Simulation summary

Compound & Space group & Case & Functional & Remark & Static dielectric constant κ & observed \\
\hline
La$_2$SeS$_3$ & Imm2, no. 44 & - & DFT (r2SCAN) & - & 15 & - \\
delafossite AgAlO2 & R-3m & +1.5% shear strain between [0001] and [11-20] & DFT (r2SCAN) & - & 10 & - \\
RbNa2BiBr6 & R3 & - & DFT (PBEsol) & - & 8 & - \\
Lu3ScS4F4 & I4mm & - & DFT (PBEsol) & doubtful & 19 & - \\
Au$_3$NbTe$_4$ & P$\bar{4}$3m, no. 215 & ε$_{biax}$ = -1% in the (110) plane & DFT (r2SCAN) & - & 11 & - \\
Y$_2$In$_2$GaN$_5$ & R$\bar{3}$m, no. 166 & using the Sc$_2$In$_2$GaN$_5$ cell parameters & DFT (PBEsol) & - & 28 & - \\
SrTlClBr$_2$ & P2$_1$/m, no. 11 & - & DFT (r2SCAN) & - & 9 & - \\
MgAl$_2$SnO$_6$ & R3, no. 146 & - & DFT (r2SCAN) & - & 11 & - \\
Ba$_4$BiAs$_3$O$_{10}$ & P1, no. 1 & using the Ba$_4$BiSb$_3$O$_{10}$ cell parameters & DFT (r2SCAN) & - & 20 & - \\
YSi$_2$TaO$_8$ & I$\bar{4}$m2, no. 119 & - & DFT (r2SCAN) & - & 12 & - \\
TaPtAl & F$\bar{4}$3m, no. 216 & - & DFT (PBEsol) & doubtful & 29 & - \\
ZnAl$_2$O$_4$ spinel & - & ε$_{biax}$ = -2% in the (110) plane & DFT (PBEsol) & - & 9 & unstrained ZnAl2O4 (Fd-3m): static permittivity = 8.5 (microwave dielectric measurement) \\
LiScAuGa & F$\bar{4}$3m, no. 216 & - & DFT (PBEsol) & - & 24 & - \\
wurtzite-derived Zn$_2$PN$_3$ & - & - & DFT (PBEsol) & - & 11 & - \\
wolframite-type MgWO$_4$ & - & - & r2SCAN+D3(BJ) & - & 13 & static permittivity = 18 (298 K, component eps11, 5-500 kHz) \\
CsNaLiTaS$_4$ & I$\bar{4}$, no. 82 & - & DFT (r2SCAN) & - & 8 & - \\
cubic diamond (C) & - & [001]–[110] shear strain: +1.12% & DFT (PBEsol) & - & 6 & unstrained C (diamond, Fd-3m): static permittivity = 5.7 (CVD) \\
CsYCdI$_6$ & P312, no. 149 & - & DFT (r2SCAN) & - & 7 & - \\
MgCu$_2$SiS$_4$ & I$\bar{4}$2m, no. 121 & ε$_{biax}$ = +0.75% in the (001) plane & DFT (r2SCAN) & - & 8 & - \\
NaAg$_2$InCl$_6$ & R3, no. 146 & - & r2SCAN+D3(BJ) & - & 8 & - \\
Ba$_2$LaSbO$_6$ & C2/m, no. 12 & - & r2SCAN+D3(BJ)-ATM & - & 21 & Ba2LaSbO6 (R-3): static permittivity = 15.8 (polycrystal, resonant modes of a filled microwave cavity) \\
CsSrSb & P4/nmm & - & DFT (PBEsol) & - & 13 & - \\
Na$_2$SrS$_2$ & P$\bar{3}$m1, no. 164 & - & DFT (PBEsol) & - & 9 & - \\
CaTiIrIn & F$\bar{4}$3m, no. 216 & - & N12 & doubtful & 46 & - \\
Cs$_2$Ac$_2$SeS$_3$ & Pm, no. 6 & +0.8% uniaxial deformation along [100] & DFT (r2SCAN) & - & 11 & - \\
monoclinic AlNbO4 & C2/m & - & DFT (r2SCAN) & - & 12 & static permittivity = 12 (ceramic, microwave frequency) \\
KAuCl2 & C2/m & - & DFT (r2SCAN) & - & 3 & - \\
InScGaAl$_2$N$_5$ & Cm, no. 8 & - & DFT (PBEsol) & - & 11 & - \\
KRbNa2ZrS3Se & Cm & - & DFT (PBEsol) & doubtful: the cells may differ in a second way, such as a distortion that only some of them made, so their differences needn't come from the stated change & 6 & - \\
LaInSe$_3$ & Pnma, no. 62 & using the LaLuSe$_3$ cell parameters & DFT (PBEsol) & doubtful & 30 & - \\
CsRbNaAlH6 & F-43m & +0.5% biaxial strain in the (001) plane & DFT (PBEsol) & - & 9 & - \\
Li$_3$MoO$_3$F$_3$ & R3, no. 146 & ε$_{biax}$ = -2% in the (0001) plane & DFT (r2SCAN) & - & 9 & - \\